DFT results

magnesium thioaluminate [P-3m1, trigonal] / a hybrid's calculation of manganese's light (HSE06 ΔSCF on r2SCAN+U's structure, scaled to measurement) / E_em(Mn²⁺): 1.516 eV
Hf5Al2C3 [R-3m], interstitial S / r2SCAN (remark: with the framework broken) / binding energy for single-S insertion: 1.01 eV
Ti2ZnN [Cmcm] / r2SCAN+rVV10 / V/N: 12 Å³ per atom
double perovskite Sr2YSbO6 / r2SCAN+rVV10 / V/N: 14 Å³ per atom
La4O4Se3 [Amm2, orthorhombic] / optB86b-vdW / ΔE_f: -3.0 eV per atom
V2Rh5Ge [Pbam, orthorhombic] / r2SCAN, from the Fermi surface / direction-averaged plasma frequency: 1.80 eV
BaMg3Pt2 [C2/m] / r2SCAN / theoretical density: 7.31 g/cm³ / energy above the convex hull of competing phases: 28 meV atom⁻¹ / atomization energy per atom: 3.81 eV per atom / DOS(E_F): 0.39 per eV per atom
Ca2TiO4 [I4/mmm, tetragonal] / an optimally tuned hybrid (PBE-based) / offset of the lowest direct gap above the band gap, calculated with the optimally tuned hybrid: 0.31 eV / tuned short-range exact-exchange mixing parameter: 23.9 % / spread of the WF selected for tuning: 1.21 Å²